DFT results

tetragonal Ir4 Si1 Zn3 [I4/mmm, no. 139] | MS1 | density of states within about 0.2 eV of the Fermi level: 0.241 states/eV per atom
GaAlPAs [Pmm2], -2% biaxial strain in the (001) plane | DFT (PBEsol) (remark: without LO-TO splitting) | highest zone-center phonon frequency: 431 cm⁻¹
Y3NbO7 [Cmcm], +0.8% biaxial strain in the (001) plane | hybrid DFT (HSE06) | lattice constant a: 10.59 Å | lattice constant b: 7.357 Å | lattice constant c: 7.412 Å | density: 5.423 g/cm³ | mean distance to the nearest neighbour: 2.084 Å | shortest distance from Nb to its first shell of neighbours: 1.939 Å
tetragonal Cu1 Ga1 Ir1 Zn1 [I-4m2, no. 119], -1.2% biaxial strain in the (001) plane | DFT (r2SCAN) | density of states within about 0.2 eV of the Fermi level: 0.294 states/eV per atom | mean Fermi velocity: 7.391 10⁵ m/s | energy relative to the unstrained cell: 1.691 meV/atom | mean in-plane stress, positive in tension: -1.947 GPa
monoclinic C4H7BrINTe2 [Cc, no. 9], at 6 GPa | hybrid DFT (HSE06) | calculated smallest direct gap: 2.317 eV | hole mass (harmonic mean over directions): 1.712 m_e
monoclinic Cu1 Ni1 Rh6 [C2/m, no. 12] | MACE-MPA-0 (machine-learned potential) | volume: 13.6 Å³ per atom
hexagonal tungsten diselenide [P-6m2, no. 187], +3.6% shear strain between [11-20] and [1-100] | r2SCAN+rVV10 | hole mass (harmonic mean over directions): 0.917 m_e | energy relative to the unstrained cell: 6.684 meV/atom | shear stress: 2.778 GPa [observed: WSe2 (monolayer, P63/mmc): hole mass = 0.45 m_e (monolayer, temperature dependence of Shubnikov-de Haas oscillation amplitude)]
monoclinic Au5 Mo1 [P2/m, no. 10], +0.8% biaxial strain in the (001) plane | EAM (force field) | energy relative to the unstrained cell: 0.398 meV/atom | mean in-plane stress, positive in tension: 0.450 GPa
InAl3P3Sb [Pmm2] | rev-vdW-DF2 | mean electron effective mass: 0.20 electron masses
ordered Hf0.5Zr0.5STe, freestanding sheet, +0.5% uniaxial strain in its plane, at right angles to a shortest lattice vector | DFT (r2SCAN) | energy relative to the unstrained cell: 0.164 meV/atom | uniaxial stress, positive in tension: 0.320 N/m
rhombohedral Co1 Hf1 Si1 [R-3m, no. 166] | DFT (PBEsol) | formation energy: -0.42 eV per atom
tetragonal C1 Mn2 Ni1 Zn1 [P4/mmm, no. 123], spins parallel | WC | net magnetic moment: 0.81 μB per atom
monoclinic Ag5 Cu3 [P2/m, no. 10] | AM05 (remark: doubtful: it includes the strain energy of another functional's geometry) | formation energy: 0.07 eV per atom
triclinic ordered Na0.25Li0.75O [P1, no. 1], Cm order | DFT (r2SCAN) (remark: doubtful: the cells may differ in a second way, such as a distortion that only some of them made, so their differences needn't come from the stated change) | calculated band gap: 2.67 eV
Ag2Al [Cmmm], -0.5% uniaxial strain along [010] | rMS-RPBEl | density of states within about 0.2 eV of the Fermi level: 0.256 states/eV per atom
PdIn [Pm-3m], -3% biaxial strain in the (111) plane | LAK | volume: 18.2 Å³ per atom